DFT results

Within DFT (r2SCAN), BrSeTa [P-1] is found to have a volume of 25 Å³ per atom.
Within DFT (r2SCAN), SrGeF4 [Cmcm] is found to have a volume of 16 Å³ per atom.
Within DFT (r2SCAN), In8PdZr2 [P4/mmm] (no spin) is found to have a volume of 22 Å³ per atom.
Cd3Cl8K2 [R-3m] was studied in r²SCAN+rVV10, where its volume equals 28 Å³ per atom.
Within DFT (r2SCAN), stannite CoCu2Se4Sn is found to have a volume of 23 Å³ per atom. In the lab, it shows a volume of 22.72 Å³/atom (diffraction).
Mn7O9Pb2 [Imm2] was studied in r²SCAN+U, where its volume equals 15 Å³ per atom.
Within DFT (r2SCAN), GeHf2Ir [Pmc2_1] is found to have a volume of 18 Å³ per atom.
Within DFT (r2SCAN), GaNbO4 [I4_1md] is found to have a volume of 11 Å³ per atom. Experimentally, GaNbO4 (C2) has a volume of 12.59 Å³/atom (diffraction).
H4NiRb2 [I4/mmm] was studied in DFT (r2SCAN), where its volume equals 20 Å³ per atom.
Within r²SCAN+rVV10, LuNaTe2 [P6_3/mmc] is found to have a volume of 31 Å³ per atom.
Within r²SCAN+rVV10, apatite-type ClO12Pb5V3 is found to have a volume of 16 Å³ per atom. Experiment gives it a volume of 16.11 Å³/atom (diffraction).
Bi2S3Se2Sn2 [Pnma] was studied in r²SCAN+rVV10, where its volume equals 27 Å³ per atom.